Simulation summary

Re3Fe3Pt2 in Amm2, orthorhombic, -3% uniaxial strain along [001]; DFT (PBEsol); volume per atom: 13.0 Å³ per atom
CaPbTi2O6 in P4/mmm, tetragonal, at 4 GPa; MACE-MPA-0 (machine-learned potential); volume per atom: 11.9 Å³ per atom
ScNi2In in Fm-3m, cubic; DFT-LDA; volume per atom: 14.2 Å³ per atom
Rh; DFT-LDA; volume per atom: 13.3 Å³ per atom [observed: volume 13.75 Å³/atom (diffraction)]
MoTaW2N4 in P2/m, at 2.5 GPa; SevenNet-l3i5 (machine-learned potential); volume per atom: 10.4 Å³ per atom
TaSiC2 in P63mc; DFT (PBE); volume per atom: 12.5 Å³ per atom
wurtzite GeC in P63mc, at 1.5 GPa; GFN1-xTB (tight binding); volume per atom: 12.3 Å³ per atom
AuCoO3 in Cmcm, orthorhombic; PBE+U; volume per atom: 12.0 Å³ per atom
BaSrTiZrO6 in Pmmm, orthorhombic; DFT (r2SCAN); volume per atom: 13.4 Å³ per atom
CdCl2 in R-3m, rhombohedral, +3% biaxial strain in the (0001) plane; PBE+D3(BJ); volume per atom: 25.7 Å³ per atom [observed: unstrained CdCl2 (R-3m): volume 24.94 Å³/atom (diffraction)]
La2Pd4Ga3Al3 in P6/mmm, hexagonal, +2% biaxial strain in the (10-10) plane; DFT (PBE); volume per atom: 19.4 Å³ per atom
HfZrO4 in R-3m, rhombohedral; DFT (PBEsol); volume per atom: 10.7 Å³ per atom
Ge3Si in P6_3mc, hexagonal; PET-MAD-S 1.6 (machine-learned potential); volume per atom: 22.1 Å³ per atom
In4N3As in Pmm2, orthorhombic, at 10 GPa; TPSS; volume per atom: 17.1 Å³ per atom
SrZrO3 in Amm2, orthorhombic; DFT (PBE); volume per atom: 14.5 Å³ per atom [observed: SrZrO3 (Pnma): volume 13.79 Å³/atom (diffraction)]
NbSnS2 in P6_3/mmc, hexagonal; DFT (r2SCAN); volume per atom: 21.0 Å³ per atom [observed: volume 20.78 Å³/atom (diffraction)]
HfZr2TiSi4 in Pm, monoclinic, +2% biaxial strain in the (001) plane; PET-OMat-S (machine-learned potential); volume per atom: 17.3 Å³ per atom
InB3As4 in P-43m; RPBE+D3; volume per atom: 17.4 Å³ per atom
B2 NiMn in Pm-3m, -1.5% uniaxial strain along [111]; revPBE; volume per atom: 12.7 Å³ per atom [observed: unstrained NiMn (Pm-3m): volume 13.23 Å³/atom (diffraction)]
WMoS2Se2 in P3m1, -2% uniaxial strain along [11-20]; PET-OMat-S+D3(BJ) (machine-learned potential); volume per atom: 18.4 Å³ per atom
In2Al3N5 in R-3m; PET-OMAD-S (machine-learned potential); volume per atom: 10.0 Å³ per atom
HfSe2 in Pa-3, cubic; PET-MAD-S 1.6+D3(BJ) (machine-learned potential); volume per atom: 23.5 Å³ per atom
ZnO in P4/mmm, tetragonal, -1.2% biaxial strain in the (001) plane; DFT-LDA; volume per atom: 12.8 Å³ per atom [observed: unstrained ZnO (P63mc): volume 11.80 Å³/atom (diffraction)]
Sc2PBr3 in P4/mmm; BLYP; volume per atom: 26.7 Å³ per atom